[r²SCAN+rVV10] NiPtCu3 (Imm2) (remark: doubtful: it includes the strain energy of another functional's geometry): enthalpy of formation = -0.04 eV per atom
[DFT-LDA] SiP2O7 (P63/m) (remark: doubtful: it includes the strain energy of another functional's geometry): enthalpy of formation = -2.71 eV per atom
[r²SCAN] Ca3AsBrCl2 (P4/mmm): enthalpy of formation = -2.24 eV per atom
[PET-OMat-S (machine-learned potential)] CuSnS3 (R-3) (remark: doubtful: it includes the strain energy of another functional's geometry): enthalpy of formation = -0.18 eV per atom
[vdW-DF] Au3PSe4 (I-42m): enthalpy of formation = 0.18 eV per atom
[optB88-vdW] Rb2K2ZnBi2 (R-3m): enthalpy of formation = -0.45 eV per atom
[BEEF-vdW] Ga4Bi3N (Pm-3m): enthalpy of formation = 0.64 eV per atom
[SevenNet-0 (machine-learned potential)] Fe2Co3Mn4 (C2/m): enthalpy of formation = -0.02 eV per atom
[HSE] Y4Sb3Se (Pmm2) (remark: doubtful: it includes the strain energy of another functional's geometry): enthalpy of formation = -1.48 eV per atom
[MACE-MPA-0 (machine-learned potential)] C4H4I2ZnN2 (C2/c) (remark: doubtful: it includes the strain energy of another functional's geometry): enthalpy of formation = -0.11 eV per atom
[MS2] zircon-type ScVO4: enthalpy of formation = -3.01 eV per atom
[r²SCAN] Ba2NiP2 (I4/mmm): enthalpy of formation = -0.84 eV per atom
[r²SCAN+rVV10] LiNiI4 (P2/m): enthalpy of formation = -0.80 eV per atom
[mBEEF] C15 ZrFe2: enthalpy of formation = -0.26 eV per atom; vs experiment: formation enthalpy = -75 kJ/mol (298.15 K, value recommended from a review of earlier thermodynamic measurements)
[HSE] Sc3Ga (Immm) (remark: doubtful: it includes the strain energy of another functional's geometry): enthalpy of formation = -0.39 eV per atom
[DFT-LDA] BiSO (I4/mmm): enthalpy of formation = -1.15 eV per atom
[r²SCAN+rVV10] Mg2Ge2Se3Te3 (Cm): enthalpy of formation = -0.43 eV per atom
[r²SCAN] PbZn4SSe4 (R3m): enthalpy of formation = -0.54 eV per atom
[r²SCAN] HfPSe (Immm) (remark: doubtful: it includes the strain energy of another functional's geometry): enthalpy of formation = -1.24 eV per atom
[PET-OMat-S (machine-learned potential)] Co10CuNi (Cm): enthalpy of formation = 0.03 eV per atom
[r²SCAN] Re2S2TeSe (Imm2): enthalpy of formation = -0.49 eV per atom
[r²SCAN+rVV10] HgMoO4 (I41/a): enthalpy of formation = -1.59 eV per atom
[HSE] Pd6Cu2Zn (Fmmm): enthalpy of formation = -0.31 eV per atom
[r²SCAN+D3(BJ)] C8H8BrNO2 (P21): enthalpy of formation = -0.29 eV per atom